First-principles data

## In$_{2}$VO$_{8}$As (space group #38)
r2SCAN+rVV10 results
net magnetic moment: 0.00 μB/atom

## Al$_{5}$Ru$_{12}$Zr$_{9}$Cs$_{2}$As$_{2}$ (space group #115)
r²SCAN results
bulk modulus: 47 GPa

## InAlO3 (space group P63/mmc), carriers: electrons
HSE06 results
least vertical distance from the electrons' band to the next, near its edge, in HSE06, up to 5 eV: 1.47 eV

## Zr3TaN4 (space group Pm-3m)
r2SCAN+rVV10 results
density: 9.15 g/cm³
energy above competing phases: 118 meV/atom
cohesive energy: 7.45 eV/atom
states at Fermi level: 0.35 per eV per atom

## Mn$_{12}$CP$_{23}$ (space group #1)
r²SCAN results
formation energy: -0.33 eV/atom

## La2N3 (space group I-43d)
HSE06 results
calculated least direct gap: 1.00 eV

## TaInF$_{6}$ (space group #13)
r²SCAN results
shear modulus: 6 GPa
Young's modulus: 15 GPa

## Al$_{3}$GaN$_{4}$ (space group #8)
HSE06 results
calculated least direct gap: 4.92 eV
expt.: Al0.75Ga0.25N (alloy, wurtzite, P63mc): band gap = 5.25 eV (film, 300 K, deep-UV photoluminescence)

## Fe$_{2}$Mn$_{2}$WTiSi$_{2}$ (space group #122), (101) surface plane, no spin
r²SCAN results
surface energy: 3.31 J/m2

## Ge (germanium) (space group #96)
HSE06 results
formation energy: 0.17 eV/atom

## GaSc$_{3}$O$_{6}$ (space group #206), (111) surface plane
r²SCAN results
surface energy: 1.04 J/m2

## Al$_{6}$Ru$_{8}$Ta$_{3}$Si (space group #65)
r²SCAN results
remark: the magnetic order is undecided
net magnetic moment: 0.04 μB/atom

## BN (boron nitride) (space group #42)
r2SCAN+D4 results
volume: 9.0 Å³/atom
expt.: BN (F-43m): volume = 5.91 Å³/atom (diffraction)

## BeGaPSe (space group Pmn21)
HSE06 results
volume: 18.8 Å³/atom

## AcF$_{3}$ (actinium trifluoride) (space group #194), (20-21) surface plane
r²SCAN results
surface energy: 0.68 J/m2

## SnCuLa$_{3}$Se$_{7}$ (space group #173)
r2SCAN+rVV10 results
formation energy: -1.65 eV/atom

## Ta$_{4}$B$_{2}$C$_{3}$ (space group #187)
r²SCAN results
bulk modulus: 325 GPa

## AlTi4N4 (space group P63/mmc), (10-11) surface
r²SCAN results
surface energy: 2.71 J/m2

## Ba$_{2}$C$_{3}$ (space group #12)
r²SCAN results
volume: 20.7 Å³/atom

## LaSr$_{2}$Te$_{3}$ (space group #139)
r²SCAN results
formation energy: -1.94 eV/atom

## Th3P4-type La$_{3}$Se$_{4}$
r²SCAN results
bulk modulus: 68 GPa

## Cs4Sb4TeSe4S3 (space group P-1)
r2SCAN+rVV10 results
formation energy: -0.83 eV/atom

## Y5N6 (space group I4/mmm)
r²SCAN results
remark: the magnetic order is undecided
net magnetic moment: 0.09 μB/atom

## V$_{12}$PtMg$_{5}$O$_{36}$ (space group #2), (1-11) surface plane
r²SCAN results
surface energy: 0.83 J/m2